DFT results

Crystal & Space group & Case & Functional & Remark & Work function [eV] & experiment \\
\hline
hexagonal BiIn$_{2}$(11$\bar{2}$0) slab & P$\bar{6}$m2, No. 187 & t$_{film}$ = 13.6 Å & DFT-LDA & - & 4.1 & - \\
tetragonal AgPdRb$_{2}$F$_{6}$(100) slab & I4/mmm, No. 139 & t$_{film}$ = 9.2 Å & DFT (PBEsol) & - & 5.3 & - \\
IrPtSi2 & Pmn21 & (100) surface, 5.3 Å film & r²SCAN+rVV10 & - & 5.0 & - \\
hexagonal Ni$_{2}$HfSb(10$\bar{1}$0) slab & P6$_{3}$/mmc, No. 194 & t$_{film}$ = 3.6 Å & DFT (PBEsol) & - & 3.8 & - \\
orthorhombic Ta$_{2}$ZrC$_{3}$(001) slab & Immm, No. 71 & t$_{film}$ = 14.5 Å & DFT (PBE) & - & 4.2 & - \\
trigonal SnInAg(11$\bar{2}$0) slab & P3m1, No. 156 & t$_{film}$ = 6.7 Å & DFT (PBEsol) & - & 4.1 & - \\
monoclinic PdPtSi$_{2}$(010) slab & P2$_{1}$/m, No. 11 & t$_{film}$ = 7.1 Å & DFT-LDA & - & 5.1 & - \\
rhombohedral CoRh(10$\bar{1}$1) slab & R$\bar{3}$m, No. 166 & t$_{film}$ = 9.0 Å & DFT (PBEsol) & - & 4.9 & - \\
rutile-type RuO$_{2}$(001) slab & - & t$_{film}$ = 7.7 Å & RPBE & - & 4.1 & RuO2 (P42/mnm): work function 4.95 eV (uniformly oxidised above 600 C) \\
C & - & 2D form & DFT-LDA & - & 4.5 & - \\
orthorhombic W$_{2}$VSi$_{6}$(010) slab & Immm, No. 71 & t$_{film}$ = 7.8 Å & DFT (PBE) & - & 4.4 & - \\
hexagonal NbSe$_{2}$ & P6$_{3}$/mmc, No. 194 & 2D form, 1L & vdW-DF-cx & - & 5.6 & NbSe2 (P63/mmc): work function 5.9 eV \\
TiNbSi4 & Amm2 & (010) surface, 5.3 Å film & DFT (PBEsol) & - & 4.6 & - \\
TiMo2S4 & C2/m & (010) surface, 6.3 Å film & DFT (PBEsol) & - & 4.8 & - \\
Hf4SeS3Te4 & - & sheet & DFT (PBE) & doubtful & 4.6 & - \\
hexagonal AlAg(11$\bar{2}$0) slab & P$\bar{6}$m2, No. 187 & t$_{film}$ = 5.9 Å & DFT (PBE) & - & 4.1 & - \\